EuMo6S8 (P-1): theory against experiment

Volume: calculated: r2SCAN meta-GGA 18.86 Å³/atom | experiment: 18.69 Å³/atom (diffraction); 18.67 Å³/atom (40 K, diffraction)